Simulation summary

1. ZrTi<sub>2</sub>CrC<sub>4</sub> [C2/m, #12], under biaxial strain of +1% in the (001) plane: GGA-PBEsol average DOS within approximately ±0.2 eV of the Fermi level 0.429 states/eV per atom, spin polarization near E<sub>F</sub> 43.07 %, largest single-site spin moment (m<sub>max</sub>) 1.361 Bohr magnetons, strain energy E<sub>s</sub> 3.119 meV/atom, average in-plane stress (tensile positive) 5.063 GPa
2. β-beryllia: PET-MAD-S 1.6 (machine-learned potential) cell volume per atom 7.1 Å^3/atom; vs observed: volume = 6.97 Å³/atom (diffraction)
3. Ti<sub>2</sub>IrCu [P2<sub>1</sub>/m, #11]: PET-OMat-S (machine-learned potential) formation energy -0.38 eV atom⁻¹
4. TiWAl6 [C2/m]: LDA theoretical band gap 0.00 eV